When SbNO (space group Cc) (+1% biaxial strain in the (001) plane, other dimensions held) is calculated with HSE06, the theoretical VBM–CBM gap is 2.74 eV.
We ran HSE06 on kotulskite (palladium monotelluride) (uniaxially strained by +1.2% along [1-100]) and found that its theoretical VBM–CBM gap is 0.00 eV. Experimentally, unstrained PdTe (NiAs type, P63/mmc) has a band gap of 0 eV (a metal, no gap).
We ran r2SCAN on Ca3In2Al (space group P4/mmm, #123) and found that its theoretical VBM–CBM gap is 0.00 eV.
When NaCl-type tungsten mononitride is calculated with OFR2, the theoretical VBM–CBM gap is 0.00 eV.
When delafossite CuGaO2 (space group R-3m) is calculated with B1WC, the theoretical VBM–CBM gap is 2.30 eV. Experimentally, CuGaO2 (R-3m) has a band gap of 2.55 eV (powder, optical absorption).
We ran DD-RSH-CAM on RbCdSbBr5Cl (space group P1, #1) and found that its theoretical VBM–CBM gap is 4.99 eV.
We ran r2SCAN on IrSn2 (space group I4/mcm, #140) and found that its theoretical VBM–CBM gap is 0.00 eV. Measurements on IrSn2 (Fm-3m) find a band gap of 0 eV (a metal, no gap).
When Ba3Sr (space group Cmmm, #65) is calculated with HSE06, the theoretical VBM–CBM gap is 0.00 eV.
When BaSrMg (space group Imma) is calculated with HSE06, the theoretical VBM–CBM gap is 0.00 eV.
When magnesium metasilicate (space group Ibam, #72) is calculated with HSE06, the theoretical VBM–CBM gap is 6.14 eV. Experimentally, MgSiO3 (enstatite, Pbca) has a band gap of 8.8 eV (300 K, normal-incidence specular reflectance).
We ran PBEsol on PbGe13 (space group I-4m2) and found that its theoretical VBM–CBM gap is 0.00 eV.
When VAl (space group Cmcm, #63) is calculated with HSEsol, the theoretical VBM–CBM gap is 0.00 eV.
We ran HSE06 on CsRbK2BeAs2 (space group R3m, #160) and found that its theoretical VBM–CBM gap is 1.31 eV.
When lithium borocarbide (space group P-6m2, #187) is calculated with HSE03, the theoretical VBM–CBM gap is 0.00 eV.
When titanium arsenide (space group P6_3/mmc, #194) (uniaxially strained by +4.5% along [11-20]) is calculated with HSE06, the theoretical VBM–CBM gap is 0.00 eV.
We ran r2SCAN on NaCl-type magnesium telluride (+0.5% biaxial strain parallel to (001)) and found that its theoretical VBM–CBM gap is 0.91 eV. When unstrained MgTe (phase not stated) is measured, the band gap is 3.6 eV.
When Hf2BSe (space group R3m, #160) is calculated with HSE06, the theoretical VBM–CBM gap is 0.00 eV.
We ran HSE06+D3(BJ) on H2Mg2O3 (space group P-3m1, #164) and found that its theoretical VBM–CBM gap is 6.05 eV.
We ran PBEsol on RhNbO4 (space group I4_1md, #109) and found that its theoretical VBM–CBM gap is 0.90 eV.
We ran PBEsol+D3(BJ) on Na2In2TeSe3 (space group C2, #5) (with the lattice vectors of Ag2In2TeSe3) and found that its theoretical VBM–CBM gap is 1.51 eV.
We ran WC on La2OTeS (space group Ima2) and found that its theoretical VBM–CBM gap is 0.75 eV.
When In2GaAlP3Sb (space group Cm, #8) (+2% biaxial strain in (001), no Poisson relaxation) is calculated with HSE06, the theoretical VBM–CBM gap is 0.87 eV.
When stannite copper cadmium germanium selenide (space group I-42m, #121) (-3.6% biaxial strain in (001), no Poisson relaxation) is calculated with HSE06, the theoretical VBM–CBM gap is 1.19 eV. As measured, unstrained Cu2CdGeSe4 (I-42m) has a band gap of 1.14 eV (powder, external quantum efficiency edge).
We ran r2SCAN+rVV10 on Sc7AlN8 (space group Cmmm) and found that its theoretical VBM–CBM gap is 0.50 eV.
When MgHfZnGa (space group Pmmm, #47) (+1.5% biaxial strain parallel to (010)) is calculated with mBEEF, the theoretical VBM–CBM gap is 0.00 eV.
When Au2Ga2S3Se (space group R3m) is calculated with r2SCAN, the theoretical VBM–CBM gap is 0.00 eV.
We ran r2SCAN+D3(BJ) on Pt3Se4Te2 (space group P3m1, #156) (uniaxially strained by +0.8% along [11-20]) and found that its theoretical VBM–CBM gap is 0.00 eV.
When LaIn2Ge2 (space group P-3m1, #164) is calculated with LDA, the theoretical VBM–CBM gap is 0.00 eV.
When ZnGa2S2Te2 (space group P1) is calculated with DD-r2SCANH, the theoretical VBM–CBM gap is 2.60 eV.
We ran r2SCAN+rVV10 on MnAu4 (space group I4/m, #87) and found that its theoretical VBM–CBM gap is 0.00 eV.
When HfTi2GeO8 (space group Imm2) is calculated with LDA, the theoretical VBM–CBM gap is 1.46 eV.
We ran r2SCAN on diyttrium carbide (space group P-3m1, #164) and found that its theoretical VBM–CBM gap is 0.00 eV. When Y2C (R-3m) is measured, the band gap is 0 eV (metallic, no gap).